Computed values

| compound | space group | system | method | remark | result | lab value |
|---|---|---|---|---|---|---|
| BaCa2V2O7 | Cmcm | - | PBE+U | - | V/N 12.8 Å^3/atom | - |
| orthorhombic CoAl2 | Cmcm | - | LAK | - | density of states N(E) averaged over approximately E_F ± 0.2 eV 0.402 states/eV per atom | - |
| rock-salt LaAs | Fm-3m | biaxially strained by -3% in the (001) plane | revPBE | - | lowest q = 0 optical phonon frequency ν_opt (minus sign if imaginary) 83.63 cm⁻¹ | - |
| CsCl-type PbSe | - | - | rev-vdW-DF2 | doubtful | density of states N(E) averaged over approximately E_F ± 0.2 eV 0.414 states/eV per atom | - |
| orthorhombic W2MoVS8 | Pmm2 | biaxially strained by -1% in the (010) plane | GFN1-xTB (tight binding) | - | density of states N(E) averaged over approximately E_F ± 0.4 eV 0.368 states/eV per atom; E(ε) − E(0) 1.748 meV per atom; average of the two in-plane principal stresses (tension taken as positive) -1.877 GPa | - |
| cubic HfIr2 | Fd-3m | - | DFT (PBEsol) | without LO-TO splitting | highest Γ-point phonon frequency 269 cm⁻¹ | - |
| tetragonal SrCaTa2O6 | P4/mmm | - | DFT (PBE) | - | mass per unit volume 7.364 g/cc; mean nearest-neighbour distance 2.182 angstrom; lattice parameter along the a axis 4.042 angstrom; cell length c 8.083 angstrom; mean bond length between the Ta site and its 6 nearest neighbours 2.021 angstrom | - |
| AgBiO2 | R-3m | +1.5% biaxial strain in the (0001) plane | B3LYP+SOC | - | calculated E_g (direct) 3.274 eV | - |
| HfTa2N3 | P2/m | - | r2SCAN meta-GGA | - | density of states N(E) averaged over approximately E_F ± 0.4 eV 0.343 states/eV per atom | - |
| diopside (CaMgSi2O6) | - | +2% biaxial strain parallel to (001), zero out-of-plane strain | DFT (PBEsol) | - | calculated band gap 4.79 eV | - |
| rhombohedral Cs6OBr4 | R-3c | - | DFT (PBEsol) | - | enthalpy of formation -1.71 eV atom⁻¹ | - |
| trigonal Cd6Te5Se | P31m | biaxially strained by +2.4% in the (0001) plane | DFT (PBE) | - | lattice parameter along the a axis 8.203 angstrom; cell length c 7.452 angstrom; mass per unit volume 5.321 g/cc; mean nearest-neighbour distance 2.815 angstrom; shortest center-to-vertex distance in the Se coordination polyhedron 2.714 angstrom; distance from Se to its farthest first-shell neighbor 2.747 angstrom | - |
| trigonal LaLuO3 | P3m1 | biaxially strained by -1% in the (0001) plane | r2SCAN meta-GGA | - | E(ε) − E(0) 2.924 meV per atom; average of the two in-plane principal stresses (tension taken as positive) -2.963 GPa | - |
| Mg3Ir | P63/mmc | - | r2SCAN meta-GGA | - | enthalpy of formation -0.36 eV atom⁻¹ | - |
| orthorhombic CsCNS | Pnma | biaxially strained by +0.5% in the (001) plane | r2SCAN meta-GGA | - | conduction-band effective mass 0.86 m0 | - |
| orthorhombic Ga2AlSbAs2 | Imm2 | - | MACE-MPA-0+D3(BJ) (machine-learned potential) | - | Voigt–Reuss–Hill shear modulus 29.23 GPa; Hill Young's modulus E_H 76.38 GPa; Poisson's ratio (Hill) 0.307; empirical Vickers hardness estimate 4.414 GPa; speed of sound (longitudinal, polycrystalline) 4.617 km/s; transverse elastic wave velocity in the polycrystal 2.439 km/s | - |
| rhombohedral TiNb2Mo3Co7 | R3m | - | r2SCAN meta-GGA | doubtful | V/N 13.3 Å^3/atom | - |
| B4 MgSe | - | strained +5.4% in shear between [0001] and [11-20] | WC | - | m_h* (harmonic average over directions) 0.519 m0 | - |
| cubic PbSrFeBiO6 | F-43m | - | DFT (PBEsol) | not the ground state | enthalpy of formation -1.52 eV atom⁻¹ | - |
| Li4FeF7 | F-43m | - | DFT (PBEsol) | - | V/N 12.3 Å^3/atom | - |
| cubic CsRbO | F-43m | biaxially strained by -0.5% in the (001) plane | DFT (PBEsol) | - | V/N 27.1 Å^3/atom | - |
| rock-salt LiCl | - | - | r²SCAN+rVV10 | - | V/N 16.3 Å^3/atom | volume 17.00 Å³/atom (diffraction) |
| gamma′-Co4N | - | - | r2SCAN meta-GGA | - | net magnetization 1.34 Bohr magnetons per atom | - |
| NdNi6Ge6 | Cmcm | - | DFT (PBE) | - | V/N 14.3 Å^3/atom | - |
| orthorhombic SnO | Pmn2_1 | -1% strain applied along the [001] axis | PET-OMAD-S+D3(BJ) (machine-learned potential) | doubtful: it relaxed to a cell whose proportions differ from the given one's by over 8% | E(ε) − E(0) 0.223 meV per atom; longitudinal stress in uniaxial tension (+) or compression (−) -0.412 GPa | - |
| rhombohedral SiC4 | R3m | - | DFT-LDA | doubtful: it includes the strain energy of another functional's geometry | enthalpy of formation 0.38 eV atom⁻¹ | - |
| tetragonal BaO2 | I4/mmm | - | HSE06 hybrid DFT | - | calculated band gap 3.75 eV | - |
| rhombohedral InAlO3 | R3c | biaxially strained by +3% in the (11-20) plane | HSE06 hybrid DFT | - | calculated E_g (direct) 3.898 eV | - |
| tetragonal Mn2AuSi | P4/mmm | - | DFT (PBE) | doubtful: it includes the strain energy of another functional's geometry | enthalpy of formation -0.11 eV atom⁻¹ | - |
| LuIn2GaO6 | P-6m2 | - | MACE-MPA-0 (machine-learned potential) | - | lowest q = 0 optical phonon frequency ν_opt (minus sign if imaginary) 59.54 cm⁻¹ | - |
| BaMgTe2O7 | Ama2 | +3% uniaxial strain along [100] | r2SCAN meta-GGA | - | calculated band gap 2.60 eV | - |
| VSnS2Se2 | - | 2D slab | DFT (PBE) | - | net magnetization 0.14 Bohr magnetons per atom | - |